AlB$_{5}$P$_{6}$ in #189
functional: PBE+D3(BJ)
cell volume per atom: 16.3 Å³/atom

gamma-TaNO, ε$_{biax}$ = +3% in the (001) plane
functional: GGA-PBEsol
first-shell Ta bond distance (max.): 2.436 Å
ε$_{zz}$ (z normal to the (001) plane): -1.505 %

Sb₂SSeTe in R3m, rhombohedral, +1.5% biaxial strain in the (0001) plane
functional: revPBE+D3(BJ)
average electron effective mass: 0.23 m_0

HfSTe, sheet
functional: CHGNet 0.3.0 (machine-learned potential)
average in-plane Young's modulus of the sheet: 25.91 N/m

HfSnS2Se2 in P2/m, +1.5% biaxial strain in the (100) plane
functional: PET-OMat-S+D3(BJ) (machine-learned potential)
cell volume per atom: 24.1 Å³/atom

NaMnAs in #129, ε$_{biax}$ = -1.2% in the (110) plane
functional: GGA-PBEsol
a-axis length: 4.017 Å
lattice parameter c: 6.941 Å
density ρ: 4.533 g/cm³
average nearest-neighbor distance ⟨d$_{NN}$⟩: 2.646 Å
distance from sodium to the closest atom in its first coordination shell: 2.994 Å
first-shell Na bond distance (max.): 3.504 Å
expt.: unstrained NaMnAs (Cu2Sb type, P4/nmm): density = 4.09 g/cm³ (measured density); unstrained NaMnAs (P4/nmm): a = 4.199 Å (powder, 14 K, neutron diffraction)

SnO$_{2}$ in #20
functional: PET-OMat-S (machine-learned potential)
lowest zone-centre optic mode frequency (negative when imaginary): -91.89 1/cm

Ga$_{5}$SbN$_{4}$As$_{2}$ in #156
functional: TPSS
remark: doubtful: it includes the strain energy of another functional's geometry
ΔH$_{f}$: -0.15 eV per atom

CoPd$_{3}$Ni$_{2}$ in #12, -3% strain applied along the [001] axis
functional: DFT-LDA
magnetic moment: 0.69 μB/atom

Ce$_{3}$ZrO$_{8}$ in #12, at 20 GPa
functional: r²SCAN
cell volume per atom: 11.8 Å³/atom

ordered Sb$_{2}$Se$_{1.5}$Te$_{1.5}$, freestanding sheet, biaxially strained in plane by -3%
functional: GGA-PBE
ionization energy: 4.77 eV

TiNb3Ru8Al4 in R-3m
functional: GGA-PBE
ΔH$_{f}$: -0.67 eV per atom

Ga3Al5As8 in P3m1, +2.4% biaxial strain in the (11-20) plane
functional: DFT-LDA
hole effective mass m$_{h}$* harmonically averaged over directions: 0.149 m_0
E$_{strain}$: 12.34 meV per atom
mean in-plane stress (negative in compression): 3.609 GPa

W$_{3}$TiSi$_{5}$ in #8
functional: SevenNet-l3i5 (machine-learned potential)
ΔH$_{f}$: -0.41 eV per atom

Ta3N5 in Imm2, +3% biaxial strain in the (001) plane
functional: DFT-LDA
hole effective mass m$_{h}$* harmonically averaged over directions: 1.271 m_0
E$_{strain}$: 32.91 meV per atom
mean in-plane stress (negative in compression): 15.08 GPa

TbIrSi$_{2}$ in #71, -1% strain applied along the [100] axis
functional: PET-OMat-S (machine-learned potential)
cell volume per atom: 17.9 Å³/atom